Within DFT-PBE, Ti2Sb (No. 139) is found to have an average volume per atom of 19.0 Å³/atom.
Within vdW-DF-cx, Li5TaO5 (No. 12) (+1.5% axial strain along [100] at fixed cross-section) is found to have a computed band gap of 3.73 eV.
tetragonal cesium superoxide was studied in DFT-PBEsol, where its electronic density of states near the Fermi level (within about 0.2 eV) equals 2.098 states/eV per atom and its mean magnitude of the group velocity on the Fermi surface equals 0.981 10⁵ m/s.
Measurements on Ta5Si3 (I4/mcm) find a formation enthalpy of -334.9 kJ/mol. Within MACE-MPA-0 (machine-learned potential), tetragonal pentatantalum trisilicide (initial space group Fmmm, No. 69) is found to have an E_form of -0.62 eV atom⁻¹.
Within SevenNet-l3i5 (machine-learned potential), PdCoGeSi (P4mm) (remark: doubtful: it relaxed to a cell whose proportions differ from the given one's by over 8%; without LO-TO splitting) is found to have a highest optical phonon frequency at Γ of 305 cm-1.
Within DFT (LDA), In3NPAs (P3m1) is found to have a softest optical mode frequency at q = 0 (negative if unstable) of 38.08 cm-1.
Within WC, ScAlN2 (No. 123) is found to have a hole eff. mass (directional harmonic avg.) of 0.274 m₀.
Pb3SnTi2O9 (No. 123) was studied in MACE-MPA-0+D3(BJ) (machine-learned potential), where its E_form equals -2.20 eV atom⁻¹.
CoZnO2 (P-6m2) was studied in MACE-MPA-0 (machine-learned potential), where its elastic constant C44 equals 51.70 GPa, its Poisson's ratio (Voigt–Reuss–Hill average) equals 0.352, its polycrystalline longitudinal elastic wave velocity vl equals 5.563 km s⁻¹, its vt (polycrystal) equals 2.659 km s⁻¹ and its elastic Debye temperature θD equals 390.9 K.
Within PET-OMAD-S (machine-learned potential), WMoCo3Ru3 (No. 187) (under 20 GPa) is found to have an average volume per atom of 11.9 Å³/atom.
Within DFT-r2SCAN, Ag2Cu2PF (No. 99) (under 15 GPa) is found to have an average volume per atom of 13.0 Å³/atom.
Within DFT-PBEsol, Zr6AlSiC4 (No. 187) is found to have an E_form of -0.86 eV atom⁻¹.
Within PET-OMAD-S (machine-learned potential), Ta3Nb3CN5 (No. 8) is found to have an E_form of -1.22 eV atom⁻¹.
La3LuO4Cl4 (No. 107) was studied in DFT-PBE, where its average electron effective mass equals 0.96 m₀.
Within rev-vdW-DF2, LaYRh6Al4 (No. 191) (remark: without LO-TO splitting) is found to have a highest optical phonon frequency at Γ of 424 cm-1.
AgCuNiSn (No. 216) was studied in PET-OMat-S (machine-learned potential), where its E_form equals 0.06 eV atom⁻¹.
TaCoNiSi2 (No. 119) was studied in PET-OMat-S (machine-learned potential), where its Voigt–Reuss–Hill shear modulus equals 85.04 GPa, its Young's modulus (Voigt–Reuss–Hill average) equals 223.4 GPa, its elastic constant C11 equals 273.7 GPa, its elastic constant C12 equals 166.2 GPa, its elastic constant C13 equals 149.4 GPa and its elastic constant C33 equals 318.9 GPa.
Within DFT-PBEsol, LiGeTaO5 (No. 15) ([010] axis strained uniaxially by -1.2%) is found to have a strain energy of 1.004 meV per atom and a uniaxial stress (+ tensile, − compressive) of -1.829 GPa.
rock-salt aluminum arsenide (+3% isotropic strain within the (001) plane) was studied in DFT-PBEsol, where its electronic density of states near the Fermi level (within about 0.2 eV) equals 0.414 states/eV per atom, its mean magnitude of the group velocity on the Fermi surface equals 7.312 10⁵ m/s, its strain energy equals 19.20 meV per atom and its average in-plane stress (σxx + σyy)/2 (tensile > 0) equals 5.127 GPa.
Within DFT-PBE, Ba2PbHf3O9 (P4/mmm) (-0.75% biaxial strain in the (110) plane) is found to have a computed direct band gap of 3.516 eV.
Measurements on PbTiO3 (P4mm) find a volume of 12.63 Å³/atom (diffraction). Within TPSS, cubic perovskite lead titanate (relaxed from Pmmm) is found to have an average volume per atom of 12.2 Å³/atom.
As measured, unstrained CuAlO2 (delafossite 3R, R-3m) has a hole mass of 0.9 m_e (single crystal, in the basal plane, 300 K, ARPES). 3R-copper aluminum oxide (+1.6% (0001) biaxial strain, out-of-plane dimension fixed) was studied in DFT-PBEsol (remark: doubtful), where its hole eff. mass (directional harmonic avg.) equals 2.664 m₀.
TiSi3O8 (No. 71) was studied in DFT-PBEsol, where its hole eff. mass (directional harmonic avg.) equals 1.430 m₀.
Within r2SCANh, Sc2Al3B3N8 (No. 6) is found to have a computed direct band gap of 3.392 eV.
EuRu8Zn3 (I41/amd) was studied in PBE+U, where its E_form equals 0.10 eV atom⁻¹.
A nanosheet of SrPbPBr was studied in PBEsol+D3, where its softest optical mode frequency at q = 0 (negative if unstable) equals 57.24 cm-1.
Within SevenNet-l3i5 (machine-learned potential), SbB2N3 (No. 36) is found to have an average volume per atom of 9.9 Å³/atom.
Within DFT-PBEsol, SnSi7C8 (No. 156) (-3% axial strain along [0001] at fixed cross-section) is found to have a softest optical mode frequency at q = 0 (negative if unstable) of 76.17 cm-1, an average high-frequency dielectric constant of 7.435, a directionally averaged long-wavelength refractive index of 2.727 and a birefringence (ne − no) of 0.052.
Experiment gives CdTe (F-43m) a volume of 34.01 Å³/atom (diffraction). Within DFT-PBE, hexagonal cadmium telluride is found to have an average volume per atom of 35.9 Å³/atom.
SiGe (Pmma) (-3% biaxial strain in the (100) plane) was studied in DFT (LDA), where its average volume per atom equals 19.7 Å³/atom.
Experimentally, unstrained YFe3 (R-3m) has a saturation moment per atom of 1.25 μB. YFe3 (No. 166) ([0001] axis strained uniaxially by +1.5%) was studied in DFT-PBEsol, where its net spin moment equals 1.21 μB per atom.
Ba2SrSn3O9 (No. 123) was studied in rigid-ion Morse (force field) (remark: without LO-TO splitting), where its highest optical phonon frequency at Γ equals 736 cm-1.